Simulation summary

CsRbCaMgSb2 in Pmm2, no. 25 (1/1 superlattice) was studied in r²SCAN, where its bulk modulus equals 20 GPa. Within EAM (force field), W2Pt2AlCu in P21/m, no. 11 (2/2 superlattice) is found to have a bulk modulus of 138 GPa. Within WC, SiSn in F-43m is found to have a bulk modulus of 62 GPa. ordered Sr0.5Ca0.5AgAs0.5P0.5 in P-3m1, no. 164 (2/2 superlattice) was studied in r²SCAN, where its bulk modulus equals 61 GPa. ordered PbSe0.5S0.5 in P4/mmm, no. 123 (1/1 superlattice) was studied in PBEsol, where its bulk modulus equals 57 GPa. Within PBEsol, Li3AgH4S4 in P2, no. 3 is found to have a bulk modulus of 25 GPa. Sr3CaCuAgSb2 in Pm, no. 6 (2/2 superlattice) was studied in MACE-MPA-0 (machine-learned potential), where its bulk modulus equals 31 GPa. Within r²SCAN, HfFeZn2Ag2 in Imm2, no. 44 (1/1 superlattice) is found to have a bulk modulus of 122 GPa. Within PET-OMat-S+D3(BJ) (machine-learned potential), CsLuTe2 in R-3m, no. 166 is found to have a bulk modulus of 30 GPa. Within EAM (force field), Ta2CoAgCu4 in Pmm2, no. 25 (1/1 superlattice) (remark: doubtful: it relaxed to a cell whose proportions differ from the given one's by over 8%) is found to have a bulk modulus of 142 GPa. ZnSiAsP in P-4, no. 81 (2/2 superlattice) was studied in PET-OMAD-S+D3(BJ) (machine-learned potential), where its bulk modulus equals 86 GPa. Within PBEsol, YPdAsP in P4/nmm is found to have a bulk modulus of 102 GPa. BaPtGaSn2 in I4mm, no. 107 was studied in MACE-MPA-0 (machine-learned potential), where its bulk modulus equals 57 GPa. Within PBEsol, Co3Ni3Pt2 in Pmmn, no. 59 (2/2 superlattice) is found to have a bulk modulus of 242 GPa. TaNbB4 in P6/mmm (1 + 1 superlattice) was studied in PET-OMAD-S (machine-learned potential), where its bulk modulus equals 264 GPa. MoPd3 in I4/mmm, no. 139 was studied in EAM (force field), where its bulk modulus equals 148 GPa. bismuth orthoniobate (BiNbO4) in P2/c, no. 13 was studied in MACE-MPA-0 (machine-learned potential), where its bulk modulus equals 116 GPa. Within HSEsol, CsBaSb in P63/mmc, no. 194 is found to have a bulk modulus of 24 GPa. Within SevenNet-l3i5 (machine-learned potential), Ag5Sn in Cmmm, no. 65 is found to have a bulk modulus of 81 GPa. MgAgAs-type YbPdSb was studied in r²SCAN, where its bulk modulus equals 83 GPa. Within PBEsol, IrGeP in Pmn21, no. 31 is found to have a bulk modulus of 187 GPa. MoPdPt in Cmmm, no. 65 (1/1 superlattice) was studied in r²SCAN, where its bulk modulus equals 243 GPa. ordered Sn0.5Ge0.5S2 in I-4, no. 82 (1/1 superlattice) was studied in MACE-MPA-0 (machine-learned potential), where its bulk modulus equals 18 GPa. Within PBEsol, ordered Ag2In0.5Ga0.5 in C2/m, no. 12 (2/2 superlattice) is found to have a bulk modulus of 99 GPa. Within PBEsol, Sr3Ca3Sn2O in P-3m1, no. 164 (2/2 superlattice) is found to have a bulk modulus of 35 GPa. Within PET-OMat-S (machine-learned potential), AgRuRh2Co2 in Pm, no. 6 (2/2 superlattice) is found to have a bulk modulus of 157 GPa. CsSrSb in P4/nmm, no. 129 was studied in PBEsol, where its bulk modulus equals 16 GPa. UAs2O6 in C2/m, no. 12 was studied in MACE-MPA-0+D3(BJ) (machine-learned potential), where its bulk modulus equals 41 GPa. Within PBEsol, TiCdMg2 in P4/mmm, no. 123 is found to have a bulk modulus of 66 GPa. ordered ZnSi0.5Ge0.5P2 in Pm, no. 6 (1/1 superlattice) was studied in MACE-MPA-0 (machine-learned potential), where its bulk modulus equals 79 GPa. Within PET-OMat-S (machine-learned potential), V2FeRu in Pmmm, no. 47 (3/3 superlattice) is found to have a bulk modulus of 218 GPa. C15 Laves phase TaV2 was studied in vdW-DF2, where its bulk modulus equals 182 GPa. In experiments on TaV2 (Fd-3m), the bulk modulus is 194 GPa (resonant ultrasound spectroscopy).